Within HSE06@PBE, Si5GeN8 (Pm) is found to have a calculated VBM–CBM gap of 5.6 eV.

Li2TaNbO6 (R3) (+2.4% biaxial strain in the (0001) plane) was studied in HSE06, where its calculated minimum direct band gap equals 4.963 eV.

Within LDA, orthorhombic WHf₃O₈ (Amm2) (remark: doubtful) is found to have a DOS within ~0.4 eV of EF of 0.365 states/eV per atom.

Within GGA-PBEsol, orthorhombic MgSiAs₂O₈ (Amm2) (+2% uniaxial strain along [010]) is found to have a strain-induced change in total energy of 3.338 meV atom⁻¹ and a uniaxial stress σ (positive in tension) of 4.954 GPa.

Within PET-MAD-S 1.6 (machine-learned potential), Ta2NbCrN4 (P3m1) (+1.2% biaxial strain in the (0001) plane) is found to have a strain-induced change in total energy of 3.315 meV atom⁻¹ and an average in-plane stress (tensile positive) of 3.399 GPa.

vacancy-ordered double perovskite SnCs₂Cl₆ was studied in PBEsol+D3(BJ), where its bulk elastic modulus equals 16 GPa.

RbKNiF5 (Cmcm) was studied in PBE+U, where its volume equals 18 A^3/atom.

trigonal Si₂GeSn (P3m1) (+0.5% uniaxial strain along [0001]) was studied in r²SCAN, where its calculated VBM–CBM gap equals 0.0 eV.

hexagonal close-packed Os (+1% uniaxial strain along [11-20]) was studied in PET-OMat-S (machine-learned potential), where its volume equals 14 A^3/atom. Experiment gives unstrained Os (P63/mmc) a volume of 13.99 Å³/atom (diffraction).

Within SCAN, tetragonal Zr₂Ca₃O₇ (I4/mmm) is found to have a directional harmonic mean hole mass ⟨1/mh*⟩⁻¹ of 1.401 mₑ.

Within GGA-PBE, monoclinic NiPtGeSi (P2₁/m) is found to have a DOS within ~0.2 eV of EF of 0.346 states/eV per atom.

tetragonal AuCl (I4/mmm) was studied in rev-vdW-DF2, where its DOS within ~0.2 eV of EF equals 0.326 states/eV per atom and its average Fermi velocity equals 6.215 10⁵ m/s.

NbSnSSe3 (P3m1) was studied in LDA (remark: doubtful: it includes the strain energy of another functional's geometry), where its ΔHf equals -0.5 eV per atom.

monoclinic Cs₂Ge₂Br₃I₃ (Cm) was studied in GGA-PBEsol, where its calculated VBM–CBM gap equals 0.5 eV.

GeSi3O8 (C2/m) (+0.8% biaxial strain in the (001) plane) was studied in GGA-PBEsol, where its lattice parameter along the a axis equals 8.584 Å, its lattice parameter b equals 5.537 Å, its length of lattice vector c equals 4.237 Å, its mass per unit volume equals 4.699 g/cc, its average distance from each atom to its closest neighbor equals 1.794 Å and its min. Ge–1NN distance equals 1.875 Å.

NbSTe (F-43m) was studied in PET-OMat-S (machine-learned potential) (remark: doubtful: the cell is unstable against strain in DFT), where its bulk elastic modulus equals 50 GPa.

tetragonal RbBF₄ (P4/mbm) was studied in LAK (remark: doubtful: it includes the strain energy of another functional's geometry), where its ΔHf equals -2.7 eV per atom. When RbBF4 (Pnma) is measured, the formation enthalpy is -1880 kJ/mol (298.15 K, National Bureau of Standards critical evaluation of thermochemical measurements).

Within SevenNet-l3i5 (machine-learned potential), LaYCu2Sb4 (P4mm) (remark: without LO-TO splitting) is found to have a highest phonon wavenumber at q = 0 (without LO–TO splitting) of 145 cm^-1.

Within GGA-PBE, rhombohedral MoNbCN (R3m) (-3% biaxial strain in the (0001) plane) is found to have an out-of-plane strain normal to (0001) of 2.886 %.

monoclinic PdPtGeSi (Pm) was studied in r²SCAN, where its DOS within ~0.2 eV of EF equals 0.231 states/eV per atom.

rock-salt ScN (Fm-3m) (+3% biaxial strain in the (001) plane) was studied in GGA-PBEsol, where its mass per unit volume equals 4.185 g/cc, its average distance from each atom to its closest neighbor equals 2.205 Å, its min. N–1NN distance equals 2.205 Å, its longest N bond length in the first coordination shell equals 2.303 Å and its out-of-plane strain normal to (001) equals -1.402 %. Experiment gives unstrained ScN (Fm-3m) a density of 4.2 g/cm³.

Within r²SCAN, tetragonal TiHfPb₂O₆ (P4/mmm) (started as P4/mmm) is found to have a volume of 13 A^3/atom.

tetragonal CdPd₂Ti (P4/mmm) was studied in MACE-MPA-0 (machine-learned potential), where its volume equals 17 A^3/atom.

Within GGA-PBEsol, LaPdFeGe2 (F222) (-2.4% biaxial strain in the (001) plane, other dimensions held) is found to have an average distance from each atom to its closest neighbor of 2.576 Å, a min. Ge–1NN distance of 2.423 Å and a longest Ge bond length in the first coordination shell of 2.556 Å.